downeyite (SeO₂); HSE06+D3; calculated Eg^dir: 5.46 eV; calculated fundamental gap including spin–orbit effects: 5.18 eV; density ρ: 4.27 g cm⁻³; decomposition energy ΔEd (compound minus competing phases): -202 meV atom⁻¹; vs expt.: density = 4.161 g/cm³ (selenolite, tetragonal, 299 K, X-ray diffraction)
ScSbTe₃ in R3m, #160; HSE06+D3; calculated Eg^dir: 0.77 eV; calculated fundamental gap including spin–orbit effects: 0.14 eV; density ρ: 6.30 g cm⁻³; decomposition energy ΔEd (compound minus competing phases): 13 meV atom⁻¹
SrMgHf₇O₁₆ in P1, #1; PBE0; calculated Eg^dir: 6.36 eV; density ρ: 8.70 g cm⁻³; decomposition energy ΔEd (compound minus competing phases): 61 meV atom⁻¹
BeP2 in P21/c; r²SCAN; calculated Eg^dir: 1.28 eV
AgAlS2 in P3m1; HSE; calculated Eg^dir: 2.94 eV; vs expt.: AgAlS2 (I-42d): band gap = 3.13 eV (single crystal, room-temperature gap)
NiPd₃S₄ in P4₂/m, #84; r²SCAN; calculated Eg^dir: 0.44 eV
Bi₁₇Sc₆O₃₃(BO₃) in P1, #1; r2SCANh; calculated Eg^dir: 3.51 eV; calculated fundamental gap including spin–orbit effects: 3.22 eV; density ρ: 7.68 g cm⁻³
CsLiTeO₄ in I4̄, #82; HSE; calculated Eg^dir: 4.91 eV
In2GeS in I-42d; HSEsol; calculated Eg^dir: 0.67 eV; calculated fundamental gap including spin–orbit effects: 0.65 eV; density ρ: 5.15 g cm⁻³; decomposition energy ΔEd (compound minus competing phases): 45 meV atom⁻¹
CdGaSbTe in R3m; HSE; calculated Eg^dir: 0.68 eV
ZnGeAsP in Cc, #9; HSE; calculated Eg^dir: 1.63 eV; calculated fundamental gap including spin–orbit effects: 1.57 eV; density ρ: 4.73 g cm⁻³; decomposition energy ΔEd (compound minus competing phases): 3 meV atom⁻¹
LiHgAsO₄ in I4̄, #82; HSE; calculated Eg^dir: 3.69 eV
Ho₂Ge₂O₇ in P4₁2₁2, #92; HSE (remark: 4f levels left out); calculated Eg^dir: 5.77 eV; calculated fundamental gap including spin–orbit effects: 5.77 eV
Ag₂BeSiTe₄ in I4̄2m, #121; HSE06+D3; calculated Eg^dir: 1.03 eV; density ρ: 5.94 g cm⁻³
MgMnAlO₄ in Imma, #74; HSE; calculated Eg^dir: 2.72 eV
Ca2Al2O5 in Ima2; HSE; calculated Eg^dir: 5.33 eV
RbBiTe2 in R-3m; HSE; calculated Eg^dir: 1.80 eV; calculated fundamental gap including spin–orbit effects: 0.79 eV
Mg₂ZnTe₃ in Cc, #9; HSE; calculated Eg^dir: 2.87 eV; calculated fundamental gap including spin–orbit effects: 2.58 eV
RbGa3 in I-4m2; HSE; calculated Eg^dir: 0.78 eV; calculated fundamental gap including spin–orbit effects: 0.55 eV
Rb₄SnCl₆ in R3̄c, #167; HSE; calculated Eg^dir: 4.63 eV
CaLu₂O₄ in Pnma, #62; HSE; calculated Eg^dir: 5.34 eV; calculated fundamental gap including spin–orbit effects: 5.31 eV
K₂PdC₂ in P3̄m1, #164; HSE; calculated Eg^dir: 2.29 eV; calculated fundamental gap including spin–orbit effects: 2.19 eV; vs expt.: smallest direct gap = 2.55 eV (powder, diffuse reflectance), optical gap = 2.55 eV (at the absorption edge's inflection point, at an unstated temperature, by diffuse reflectance, on a powder)
BaLa₂ZnO₅ in I4/mcm, #140; r2SCAN0; calculated Eg^dir: 6.03 eV; calculated fundamental gap including spin–orbit effects: 5.67 eV; density ρ: 6.81 g cm⁻³; decomposition energy ΔEd (compound minus competing phases): -17 meV atom⁻¹; vs expt.: optical gap = 4.7 eV (roughly, from a Tauc plot for an indirect gap, at an unstated temperature, by diffuse reflectance, on a powder)
SrGa₂Te₂Se₂ in Cccm, #66; HSE; calculated Eg^dir: 1.92 eV; calculated fundamental gap including spin–orbit effects: 1.78 eV; density ρ: 4.94 g cm⁻³; decomposition energy ΔEd (compound minus competing phases): 18 meV atom⁻¹
CsPaO3 in Pm-3m; HSE; calculated Eg^dir: 4.93 eV; calculated fundamental gap including spin–orbit effects: 4.04 eV
spinel ZnSc₂O₄; HSE; calculated Eg^dir: 4.91 eV
AgSbSe₂ in Pnma, #62; HSE; calculated Eg^dir: 1.59 eV; calculated fundamental gap including spin–orbit effects: 1.47 eV; vs expt.: AgSbSe2 (Fm-3m): band gap = 0.58 eV (298 K)
Ca₃Cu₂Sn₂P₄ in P3̄m1, #164; HSE; calculated Eg^dir: 0.95 eV; calculated fundamental gap including spin–orbit effects: 0.23 eV
ZnAlON in Pca2₁, #29; HSE; calculated Eg^dir: 3.64 eV; density ρ: 4.60 g cm⁻³; decomposition energy ΔEd (compound minus competing phases): 13 meV atom⁻¹
La₃YO₆ in R3̄, #148; HSE; calculated Eg^dir: 5.40 eV; calculated fundamental gap including spin–orbit effects: 5.37 eV; density ρ: 5.75 g cm⁻³; decomposition energy ΔEd (compound minus competing phases): 1 meV atom⁻¹
Sb2TeSe2 in R-3m; HSE; calculated Eg^dir: 0.82 eV; calculated fundamental gap including spin–orbit effects: 0.57 eV
TlSbTe₂ in R3̄m, #166; HSE; calculated Eg^dir: 0.45 eV; calculated fundamental gap including spin–orbit effects: 0.18 eV; density ρ: 7.10 g cm⁻³; decomposition energy ΔEd (compound minus competing phases): -20 meV atom⁻¹; vs expt.: density = 7.26 g/cm³